First-principles data

- tetragonal Zn₂SiGeAs₄ (I4̄), Bi dopant on a Ge site, 1 out of 4: HSE03 calculated HOMO-LUMO energy gap ΔE_HL 0.000 eV
- Ga5P4As (R3m), (11-20) surface, 3.9 Å film: r²SCAN (remark: doubtful: it includes the strain energy of another functional's geometry) γ_surf 0.66 J/m2
- orthorhombic Fe₂Co (Fmmm), (010) facet, slab thickness = 10.1 Å: GGA-PBE γ_surf 2.31 J/m2
- cubic tellurium (Te) (Pm3̄m), (001) facet, slab thickness = 16.0 Å: r²SCAN workfunction 4.74 eV [experimental value: Te (phase not stated): work function = 4.95 eV (listed as electronic, not thermal, work function)]
- monoclinic ordered Mg₀.₆Zn₀.₄O (C2/m), neutral vacancy on the Mg sublattice (site 2 of 2), calculated in a cell of 30 atoms: LDA (remark: doubtful: the moment doesn't fit the electron count, so bands are partly filled on this k-mesh) total spin moment per cell 0.769 μB, maximum atom-resolved spin moment 0.060 μB
- hexagonal yttrium disilicide, Ge dopant on a Si site, 12.5% Ge-doped: GGA-PBEsol electronic DOS in a window of about ±0.4 eV centered on the Fermi energy 0.516 states/eV per atom
- HZn2AsO5 (P-1): r²SCAN (remark: doubtful: it includes the strain energy of another functional's geometry) ΔH_f -1.48 eV per atom [experimental value: HZn2AsO5 (Pnnm): formation enthalpy = -1402 kJ/mol (powder, 298.15 K, acid-solution calorimetry in 5 N HCl)]
- monoclinic Cd₂Mg₇ZnTe₁₀ (Pm): GGA-PBEsol average volume per atom 33.0 Å³ per atom
- monoclinic ordered Cd₀.₆Hg₀.₄Te (Cm), In dopant on a Cd site (site 3 of 3), 1 out of 9: GGA-PBE (remark: doubtful) substitution energy E_sub 0.56 eV
- monoclinic ZrSnS₄ (P2/m), sheet, 2 monolayers: HSE calculated energy gap 1.10 eV
- ZrSiC2 (P63mc), (10-10) surface, 11.4 Å film: LDA (remark: doubtful: it includes the strain energy of another functional's geometry) γ_surf 1.35 J/m2
- orthorhombic ordered Sn₀.₅Si₀.₅O₂ (Cmmm), (010) facet, slab thickness = 6.5 Å: HSE06@PBE calculated minimum direct band gap 3.193 eV